DFT results

| Formula | Space group | System | Method | Remark | Result | experiment |
|---|---|---|---|---|---|---|
| ordered W$_{0.5}$Mo$_{0.5}$O$_3$ | No. 25 | [001] axis strained uniaxially by +0.75% | HSE06@PBE | - | calculated minimum direct band gap 2.272 eV | - |
| PdPtFeMn | No. 65 | under biaxial strain of -1% in the (001) plane | SevenNet-0 (machine-learned potential) | doubtful: it relaxed to a cell whose proportions differ from the given one's by over 8% | mean atomic volume 13 Å³ per atom | - |
| Ga$_2$In$_2$SSe$_3$ | No. 156 | under biaxial strain of +3% in the (0001) plane | PBE+D3(BJ) | without LO-TO splitting | ω$_{max}$(Γ) 268 cm-1 | - |
| Hf$_2$SnSiO$_8$ | No. 3 | - | PBE | - | length of lattice vector a 4.714 Å; cell length b 5.577 Å; lattice parameter c 5.090 Å; crystallographic density D$_x$ 7.850 g/cm^3; mean distance to the closest neighbouring atom 1.917 Å; cell angle beta (conventional cell) 92.82 degrees | - |
| AlB$_3$N$_4$ | No. 156 | under biaxial strain of +2% in the (11$\bar{2}$0) plane | PBE | - | length of lattice vector a 2.742 Å; lattice parameter c 9.156 Å; crystallographic density D$_x$ 3.259 g/cm^3; mean distance to the closest neighbouring atom 1.611 Å; minimum first-shell coordination distance d$_{min}$ of N 1.552 Å; maximum distance from N to its first-shell neighbors 1.696 Å | - |
| PbSe | No. 225 | with the lattice vectors of BaSe | PBEsol | - | mean distance to the closest neighbouring atom 3.275 Å; ⟨d⟩ from the Pb site to its 6 NNs 3.275 Å | - |
| SnMn$_3$ | No. 194 | - | PBEsol | - | largest atomic spin magnetic moment 1.611 μ_B | ordered moment = 3 μB (for Mn, by neutron diffraction) |
| AlGa$_2$BAs$_4$ | No. 25 | - | r2SCAN+D4 | doubtful | hole effective mass m$_h$* harmonically averaged over directions 0.802 m0 | - |
| VSrSi$_3$O$_9$ | No. 188 | - | PBE+U | - | length of lattice vector a 6.574 Å; lattice parameter c 9.827 Å | - |
| α-Ge | - | - | LAK | - | compression modulus 63 GPa | bulk modulus = 75 GPa (4-coordinated) |
| Al$_2$CoRu | No. 139 | [100] axis strained uniaxially by +2% | SCAN | doubtful | density of states within about 0.2 eV of the Fermi energy 0.326 states/eV per atom | - |
| ordered ZnS$_{0.25}$Se$_{0.75}$ | No. 8 | - | PBE0@PBE | - | calculated minimum direct band gap 3.003 eV | - |
| inverse perovskite SnCa$_3$O | - | (001) in-plane biaxial strain of +1.5%, no out-of-plane cell relaxation | PBEsol | without LO-TO splitting | ω$_{max}$(Γ) 301 cm-1 | - |
| Zn6AlSn | R-3m | - | PET-OMAD-S (machine-learned potential) | - | lowest zone-center optical phonon frequency (negative if imaginary) 35.58 cm-1 | - |
| Ge$_2$V$_2$Te$_5$ | No. 164 | - | HSE03 | - | net magnetic moment μ 0.5 μ_B/atom | - |
| NbTa$_2$C$_3$ | No. 139 | - | PET-OMat-S (machine-learned potential) | - | mean atomic volume 11 Å³ per atom | - |
| α-quartz BeF2 | P3121 | - | PBE | without LO-TO splitting | ω$_{max}$(Γ) 848 cm-1 | - |
| Pb4Zr2Sb2O13 | Imm2 | at 9 GPa | PBEsol | - | hole effective mass m$_h$* harmonically averaged over directions 0.818 m0 | - |
| Ag2AuSn | Pm | - | PBEsol | - | mean atomic volume 18 Å³ per atom | - |
| ordered Sn$_{0.5}$Ge$_{0.5}$ | No. 216 | - | r²SCAN | - | polycrystalline longitudinal sound velocity 4.325 km/s; polycrystalline transverse sound velocity 2.559 km/s; Debye temperature derived from elastic moduli 275.5 K | - |
| AgNi | No. 187 | - | PBE | - | E$_{form}$ 0.3 eV/atom | - |
| PbAl$_2$SrO$_6$ | No. 155 | - | SevenNet-0 (machine-learned potential) | - | E$_{form}$ -2.3 eV/atom | - |
| 6H-SiC | No. 186 | - | GLLB-SC | - | effective mass of electrons 0.61 m0 | electron mass = 0.61 m_e (6H) |
| GeSi$_2$ | No. 8 | - | Tersoff (force field) | - | mean atomic volume 21 Å³ per atom | - |